Simulation summary

Q: What does PET-OMat-S (machine-learned potential) give for CrIr (space group P4/mmm, #123)?
A: The mean atomic volume is 13.1 Å^3/atom.

Task: estimate the r2SCAN+SOC result for SrCd2Bi2 (space group P-3m1).
Answer: mean atomic volume 32.8 Å^3/atom

Task: estimate the r2SCAN-L result for Hf4CuGa (space group I422).
Answer: mean atomic volume 19.0 Å^3/atom

Task: estimate the HSE06 result for MnSiO3 (space group R-3) (+1.6% biaxial strain in the (0001) plane).
Answer: mean atomic volume 9.7 Å^3/atom
Experimentally, unstrained MnSiO3 (P-1) has a volume of 11.60 Å³/atom (diffraction).

Q: What does r2SCAN+rVV10 give for chalcostibite CuS$_{2}$Sb (space group Pnma, #62) (uniaxial [100] strain of +3%)?
A: The mean atomic volume is 20.9 Å^3/atom.
In the lab, unstrained CuS2Sb (Pnma) shows a volume of 20.70 Å³/atom (diffraction).

Q: What does PET-MAD-S 1.6+D3(BJ) (machine-learned potential) give for Po$_{3}$S$_{2}$Se$_{4}$ (space group P1, #1)?
A: The mean atomic volume is 28.6 Å^3/atom.

Task: estimate the LDA result for ordered Mg$_{0.75}$Zn$_{0.25}$Se (space group R-3m, #166).
Answer: mean atomic volume 19.6 Å^3/atom

Task: estimate the LDA result for Be$_{2}$HgS$_{4}$Zn (space group P-42m, #111) (biaxially strained by +0.5% in the (001) plane).
Answer: mean atomic volume 17.4 Å^3/atom

Task: estimate the rMS-RPBEl result for HfN$_{2}$Zn (space group P3m1, #156) (uniaxial [0001] strain of +1.5%).
Answer: mean atomic volume 12.3 Å^3/atom

Q: What does PBEsol give for Ti3TaN2 (space group Imm2)?
A: The mean atomic volume is 12.6 Å^3/atom.

Task: estimate the SCAN result for L12 PtPd3 (space group Pm-3m) (-2% biaxial strain in the (001) plane).
Answer: mean atomic volume 14.5 Å^3/atom

Task: estimate the MS2 result for NaLi2P (space group Fm-3m).
Answer: mean atomic volume 14.9 Å^3/atom

Q: What does r2SCAN give for D022-Mn3Ga (space group I4/mmm) (+2% uniaxial strain along [001])?
A: The mean atomic volume is 13.4 Å^3/atom.

Task: estimate the PBEsol+D3(BJ) result for B$_{2}$NP (space group Pmn2$_{1}$, #31) (P = 9 GPa).
Answer: mean atomic volume 8.2 Å^3/atom

Task: estimate the r2SCAN result for S$_{2}$Te (space group Fdd2, #43).
Answer: mean atomic volume 28.0 Å^3/atom

Task: estimate the r2SCAN+D4 result for GaIn$_{3}$Mg$_{2}$O$_{8}$ (space group R-3m, #166) (biaxially strained by -3.6% in the (11-20) plane).
Answer: mean atomic volume 11.6 Å^3/atom